DFT (r2SCAN) run on B₂O₇Si₂ (space group Cm, monoclinic) finished: volume per atom = 22.8 Å^3/atom
hybrid DFT (HSE06) run on YZnInO4 (space group R3m) finished: volume per atom = 13.6 Å^3/atom
r2SCAN+rVV10 run on I₆PbPt₂ (space group I4/mcm, tetragonal) finished: volume per atom = 36.8 Å^3/atom
r2SCANh run on GePtSe (space group Pca2₁, orthorhombic) finished: volume per atom = 18.4 Å^3/atom; vs experiment: volume = 18.24 Å³/atom (diffraction)
DFT (r2SCAN) run on S₃Ta₂ (space group P3̄1m, trigonal) finished: volume per atom = 18.0 Å^3/atom
DFT (r2SCAN) run on BLiPt₃ (space group P6̄2m, hexagonal) finished: volume per atom = 13.8 Å^3/atom; vs experiment: volume = 13.63 Å³/atom (diffraction)
DFT (r2SCAN) run on RbCdBi (space group P63/mmc) finished: volume per atom = 40.0 Å^3/atom
r2SCAN+U run on F₅RbTi (space group Imma, orthorhombic) finished: volume per atom = 16.5 Å^3/atom
r2SCAN+U run on F₆MgMn (space group R3̄, rhombohedral) finished: volume per atom = 11.7 Å^3/atom
DFT (r2SCAN) run on CeFN (space group P4/nmm, tetragonal) finished: volume per atom = 14.6 Å^3/atom
r2SCAN+rVV10 run on Li₂PrSb₂ (space group P4/nmm, tetragonal) finished: volume per atom = 23.3 Å^3/atom
DFT (r2SCAN) run on Ba2Pd3Zn14 (space group R3m) finished: volume per atom = 17.1 Å^3/atom
r2SCANh run on Li4SnO4 (space group P-43m) finished: volume per atom = 10.0 Å^3/atom
DFT (r2SCAN) run on Bi₂Ca (space group Cmcm, orthorhombic) finished: volume per atom = 31.2 Å^3/atom; vs experiment: volume = 30.82 Å³/atom (diffraction)
HSEsol run on cubic perovskite Br₃GeTl finished: volume per atom = 31.5 Å^3/atom
r2SCAN+U run on perovskite CdO₃V (space group Pnma, orthorhombic) finished: volume per atom = 10.7 Å^3/atom
DFT (r2SCAN) run on CdCuO₆V₂ (space group Immm, orthorhombic) finished: volume per atom = 9.9 Å^3/atom
r2SCAN+rVV10 run on Ag₂FeS₄Sn (space group Pm, monoclinic) finished: volume per atom = 22.0 Å^3/atom; vs experiment: Ag2FeS4Sn (I-42m): volume = 22.57 Å³/atom (diffraction)
DFT-PBE run on AuNa₃ (space group P6₃/mcm, hexagonal) finished: volume per atom = 31.8 Å^3/atom
DFT (r2SCAN) run on B₂EuGa₂O₇ (space group C2, monoclinic) finished: volume per atom = 14.2 Å^3/atom
r2SCAN+U run on KAgMnO3 (space group P21/m) finished: volume per atom = 15.7 Å^3/atom
DFT (r2SCAN) run on Al₂CeRu₃ (space group P3̄m1, trigonal) finished: volume per atom = 15.5 Å^3/atom
r2SCAN+U run on CrO₈V₃ (space group Cm, monoclinic) finished: volume per atom = 9.9 Å^3/atom
DFT (r2SCAN) run on CuGa₂Pt₅ (space group I4/mmm, tetragonal) finished: volume per atom = 14.5 Å^3/atom
DFT (r2SCAN) run on FeINa₂O₆ (space group P2₁/c, monoclinic) finished: volume per atom = 10.9 Å^3/atom
DFT-PBE run on NiTi2S4 (space group C2/m) finished: volume per atom = 16.1 Å^3/atom
DFT-PBEsol run on PRuSe (space group P2₁/c, monoclinic) finished: volume per atom = 16.0 Å^3/atom
r2SCAN+D4 run on ClF₄P (space group Cmcm, orthorhombic) finished: volume per atom = 16.5 Å^3/atom
DFT (r2SCAN) run on CCsO₄Pb (space group P1, triclinic) finished: volume per atom = 17.3 Å^3/atom
r2SCAN+rVV10 run on Ba₂BiCs (space group R3̄m, rhombohedral) finished: volume per atom = 73.7 Å^3/atom
r2SCAN+rVV10 run on gold(III) fluoride (space group I4/mcm, tetragonal) finished: volume per atom = 18.1 Å^3/atom
r2SCAN+rVV10 run on BrISV₂ (space group P2/m, monoclinic) finished: volume per atom = 22.9 Å^3/atom